Simulation summary

According to GGA-PBEsol, Hf2Sn (I4/mcm) has a V/N of 21.6 Å³/atom. At the r²SCAN level, AlNiCoZrY (#25) ((1,1) superlattice) shows a theoretical density of 6.293 g cm⁻³, an average nearest-neighbor distance of 2.561 angstrom, a lattice parameter a of 4.109 angstrom, a b of 5.301 angstrom, a unit-cell edge length c of 7.868 angstrom and an average distance between Co and its 10 nearest neighbours of 2.717 angstrom. At the HSE level, CdNi₃ (#194) (remark: doubtful: the cell isn't fully relaxed) shows a V/N of 13.3 Å³/atom. According to PET-MAD-S 1.6 (machine-learned potential), WTi (#221) has an E_form of 0.03 eV/atom. According to MACE-MPA-0 (machine-learned potential), molybdenum monoarsenide (#187) has a V/N of 16.0 Å³/atom. According to GGA-PBEsol, FeV (#221) has an E_form of -0.17 eV/atom. According to SG4, Ni2Sn3 (P-3m1) (remark: doubtful: it relaxed to a cell whose proportions differ from the given one's by over 8%) has a V/N of 18.3 Å³/atom. According to DD-r²SCANH, A-type yttria (#164) has a calculated bandgap energy of 6.62 eV. Measurements on Y2O3 (Ia-3) find a band gap of 5.6 eV (approximate). According to Hartree-Fock, Sr3CaCu2Sb2 (P-4m2) has a calculated bandgap energy of 4.09 eV. At the r²SCAN level, PdCoSi₂ (#4) shows a V/N of 12.2 Å³/atom. According to r²SCAN, Hf2Ni3CuGa2 (P3m1) has a D(E) averaged from about 0.4 eV below to about 0.4 eV above EF of 0.449 states/eV per atom. According to GGA-PBEsol, Bi₂HgAgSr₂ (#156) ((1,1) superlattice) has a bulk modulus B0 of 43 GPa. According to optB88-vdW, La2FeIrPd2Sb4 (P21/m) (2 + 2 superlattice) (remark: doubtful: it includes the strain energy of another functional's geometry) has an E_form of -0.60 eV/atom. According to HSE, Cu₅RhMoTa (#38) ((1,1) superlattice) (remark: doubtful: it includes the strain energy of another functional's geometry) has an E_form of 0.21 eV/atom. At the GGA-PBEsol level, Heusler GaMnCo₂ (#225) shows a lattice parameter a of 5.633 angstrom, a theoretical density of 9.014 g cm⁻³, an average nearest-neighbor distance of 2.439 angstrom and an average distance between Ga and its 8 nearest neighbours of 2.439 angstrom. Experimentally, it has a = 5.767 Å. According to r²SCAN, CrTi₂ (#139) has a D(E) averaged from about 0.4 eV below to about 0.4 eV above EF of 1.522 states/eV per atom.